| formula | space group | case | functional | remark | result | experimental value |
|---|---|---|---|---|---|---|
| Ta2VCo2Mo | C2/m | - | PBEsol | - | Debye characteristic temperature from elastic data 380.5 K | - |
| CaAgSiGe2 | I4mm | - | PBEsol | - | softest optical mode frequency at q = 0 (negative if unstable) 81.48 cm⁻¹; ab-plane electron-phonon resistivity at 300 K 19.68 μΩ cm; phonon-limited electrical resistivity ρc at 300 K 117.9 μΩ cm; electron-phonon coupling strength λ 0.751; electronic mean free path ℓ at 300 K 7.839 nm | - |
| LaTe2 | C2/m | - | r²SCAN | - | shortest Te–X distance (X in the first shell) 2.862 Å; largest Te–ligand distance in the first coordination shell 3.351 Å | - |
| Mo7Cu | P4/mmm | constrained to the Mo7Ag lattice | HSE06 | - | computed Eg 0.00 eV | - |
| Sr2Cu3O5 | Cmmm | - | PBEsol | - | volume 12.9 A^3/atom | - |
| NbMo2Si6 | C222 | -1% biaxial strain in the (001) plane | PBEsol | - | volume 13.4 A^3/atom | - |
| SnPt2S2Se4 | C2/m | - | r2SCAN+D3(BJ) | without LO-TO splitting | maximum zone-center phonon frequency (no LO-TO splitting) 302 cm⁻¹ | - |
| Ba2Sr2Ag | P4/mmm | constrained to the Ba2Sr2Cu lattice | AM05 | - | density of states within about 0.2 eV of the Fermi energy 0.961 states/eV per atom | - |
| Ru5Ni | P-6m2 | - | MACE-MPA-0 (machine-learned potential) | - | elastic tensor component C44 143.7 GPa; Poisson's ratio from the Hill-averaged bulk and shear moduli 0.261; longitudinal sound speed in the polycrystalline material 6.793 km/s; speed of sound (shear waves, polycrystal) 3.864 km/s; Debye characteristic temperature from elastic data 537.4 K | - |
| Ta3Hg | Pm-3n | - | HSE06 | - | volume 18.3 A^3/atom | - |
| scheelite-type YVO4 | - | +2% strain along [001], no Poisson relaxation | HSE06 | - | computed Eg 4.40 eV | YVO4 (I41/amd): optical gap 3.78 eV (at an unstated temperature, by optical absorption, on a single crystal) |
| Ga4BAs5 | R3m | +1% uniaxial strain along [11-20], other dimensions held | r²SCAN | - | computed lowest direct bandgap 0.164 eV | - |
| ScPt2Ag | I4/mmm | - | r²SCAN | - | electrical resistivity at 300 K 8.1 μΩ cm | - |
| La5Ag | P4/mmm | - | r²SCAN | - | softest optical mode frequency at q = 0 (negative if unstable) 36.15 cm⁻¹ | - |
| PdNb2Se6 | C2/m | constrained to the PdNb2S6 lattice | HSE06 | - | computed Eg 0.00 eV | - |
| Au2HgGeTe4 | I-42m | constrained to the Au2HgSiTe4 lattice | PBEsol | - | computed Eg 0.00 eV | - |
| Cd5Hg2S6Se | Imm2 | +1% uniaxial strain along [100] | r²SCAN | - | softest optical mode frequency at q = 0 (negative if unstable) 17.84 cm⁻¹ | - |
| Sc2NiAl | P4/mmm | - | AM05 | - | volume 17.1 A^3/atom | - |
| KB2AsO6 | R-3 | - | PBEsol | - | static dielectric constant ε0 7.0 | - |
| Sr3CuAg2As3 | R32 | -3% (10-10) biaxial strain | v2-sregTM | - | computed Eg 0.00 eV | - |
| SrPt2Zn3 | P6/mmm | - | HSE06 | - | density of states within about 0.2 eV of the Fermi energy 0.322 states/eV per atom | - |
| Ag2CdZrO4 | I-4 | - | LAK | doubtful: it includes the strain energy of another functional's geometry | E_f -1.75 eV per atom | - |
| GaBP2 | P3m1 | +3% biaxial strain parallel to (0001), zero out-of-plane strain | r²SCAN | without LO-TO splitting | maximum zone-center phonon frequency (no LO-TO splitting) 722 cm⁻¹ | - |
| Ga3InN3As | P3m1 | - | BLYP | - | density of states within about 0.2 eV of the Fermi energy 0.152 states/eV per atom | - |
| Hf2TiS4Se2 | P3m1 | - | HISS | - | computed lowest direct bandgap 1.382 eV | - |
| Co7Al | Fm-3m | under uniaxial strain of +1.5% in the [001] direction | OFR2 | - | net magnetization 1.31 Bohr magnetons per atom | - |
| SiSeO | I212121 | - | r²SCAN | - | calculated density 3.293 g/cm3; mean nearest-neighbour distance 1.846 Å; length of lattice vector a 4.809 Å; cell length b 6.061 Å; cell length c 8.516 Å; average distance from O to its 2 nearest neighbors 1.639 Å | - |
| Bi2STeCl2 | P3m1 | under uniaxial strain of -1% in the [0001] direction | LDA | without LO-TO splitting | maximum zone-center phonon frequency (no LO-TO splitting) 254 cm⁻¹ | - |
| Ga3BP4 | R3m | - | GFN1-xTB (tight binding) | - | volume 20.0 A^3/atom | - |
| ZrSc7Sb4 | I-42m | - | r²SCAN | - | E_f -0.90 eV per atom | - |
| PbGe3 | R3m | constrained to the SnGe3 lattice | PBEsol | - | density of states within about 0.2 eV of the Fermi energy 0.120 states/eV per atom | - |
| MgNiO2 | Pmmm | under uniaxial strain of -1.5% in the [001] direction | mBJ | - | net magnetization 0.00 Bohr magnetons per atom | - |